SOGGA gives RuBiPb (space group Fdd2) a volume of 23.4 Å³ per atom.

hybrid DFT (HSE06) predicts that Pb$_2$Sn$_2$S$_3$Se (space group P4mm) has a volume of 26.7 Å³ per atom.

DFT (r2SCAN) gives PtAgGa$_2$ (space group Pmc2$_1$) a volume of 16.8 Å³ per atom.

hybrid DFT (HSE06) gives YSc$_5$Ni$_2$Zn$_4$ (space group C2/m) a volume of 18.4 Å³ per atom.

DFT (PBEsol) predicts that CuAg$_3$TiTe$_4$ (space group I222) has a volume of 26.6 Å³ per atom.

DFT (PBEsol) gives Lu$_3$Ni$_2$PdPb$_3$ (space group P$\bar{6}$2m) a volume of 20.2 Å³ per atom.

Experimentally, PdSn (Pnma) has a volume of 18.74 Å³/atom (diffraction). DFT (PBEsol) gives PdSn (space group Pnma) a volume of 19.0 Å³ per atom.

DFT (PBEsol) predicts that BaSrBi2Cu2S6 (space group Amm2) has a volume of 22.6 Å³ per atom.

MACE-MPA-0 (machine-learned potential) gives InSnO2 (space group C2/m) a volume of 16.4 Å³ per atom.

PET-OMat-S (machine-learned potential) gives Pd$_3$Cu$_2$ (space group C2/m) a volume of 14.1 Å³ per atom.

hybrid DFT (HSE06) gives NaCl-type indium monoselenide a volume of 25.2 Å³ per atom.

PET-OMat-S (machine-learned potential) predicts that HfPt$_2$Pb (space group P4/mmm) has a volume of 19.6 Å³ per atom.